{"compound": "VPd5", "space_group": "Amm2", "method": "r²SCAN with spin–orbit coupling", "m_orb(V) for M ∥ [0 1 −0.07] [μB]": 0.033, "m_orb(V) for M ∥ a [μB]": 0.025}
{"compound": "Y6MoO12", "space_group": "R-3", "system": "Nb substituting for Mo (NbMo), growth conditions most conducive to defect formation", "method": "r²SCAN with HSE06 band edges", "formation energy at the VBM for charge state 0 [eV]": 1.09, "formation energy at the VBM for charge state -1 [eV]": 1.99}
{"compound": "Ni3Au2In2", "space_group": "R-3m", "system": "197Au nuclear gamma resonance (NGR) spectrum", "method": "r2SCAN", "Au quadrupole splitting [mm/s]": -1.01, "principal EFG component V_zz at the Au site [×10²¹ V/m²]": -9.54, "Au-site field-gradient asymmetry parameter": 0.00}
{"compound": "MnNi2Al5", "space_group": "I4/mmm", "method": "r²SCAN with spin–orbit coupling", "magnetic anisotropy constant K [MJ/m³]": -0.011, "E_MCA [meV per magnetic atom]": -0.0071}
{"compound": "K3Ce3ZrS8", "space_group": "R-3m", "method": "r²SCAN+rVV10 shifted to the HSE06 gap", "ordinary refractive index at 589 nm": 2.18, "refractive index for 589 nm light polarised parallel to the c-axis": 1.99}
{"compound": "CaMnSe2", "space_group": "R-3m", "method": "r²SCAN with spin–orbit coupling", "m_orb(Mn) for M ∥ [0.50 1 0.15] [μB]": 0.012, "m_orb(Mn) for M ∥ [0.50 1 −0.22] [μB]": 0.012}
{"compound": "USeS", "space_group": "Pnma", "experiment": "saturation moment per atom 0.3633 μB (2 K, SQUID magnetometry)", "method": "r2SCAN", "net spin moment [μB/atom]": 0.67}
{"compound": "monoclinic LaS2", "method": "HSE06 with spin–orbit coupling", "intrinsic S at 600 K [μV/K]": -154}
{"compound": "MnNi2Cu", "space_group": "P4/mmm", "method": "r²SCAN with spin–orbit coupling", "orbital moment of Mn for c-axis magnetisation [μB]": 0.016, "m_orb(Mn) for M ∥ a [μB]": 0.013}
{"compound": "SrGaF6", "space_group": "Fm-3m", "method": "HSE06", "size of the largest magnetic moment inside any fluorine atomic sphere [μB]": 0.17}
{"compound": "Pt2Ge3(100)/ScAlN2(100) [wurtzite (11-20)] stack", "method": "r²SCAN+rVV10", "remark": "this method failed a lab check: work of separation", "interfacial work of separation [J/m²]": 1.67}
{"compound": "Bi11Sb", "space_group": "Cm", "method": "r²SCAN+rVV10", "Sb-site field-gradient asymmetry parameter": 0.04}
{"compound": "SrCrO3", "space_group": "I4/mcm", "method": "r²SCAN+U", "E_form [eV/atom]": -2.63}
{"compound": "GePN3", "space_group": "P2_1", "method": "r2SCAN", "electron polaron effective mass [m_e]": 0.66, "polaron mass for holes [m_e]": 5.2}
{"compound": "GeIrO4", "space_group": "Cmmm", "method": "r2SCAN", "Curie–Weiss θ [K]": -1.1}
{"compound": "D03 Fe3Al", "experiment": "Young's modulus 141 GPa", "method": "BLYP", "polycrystalline shear modulus G [GPa]": 56.0, "E_iso [GPa]": 150}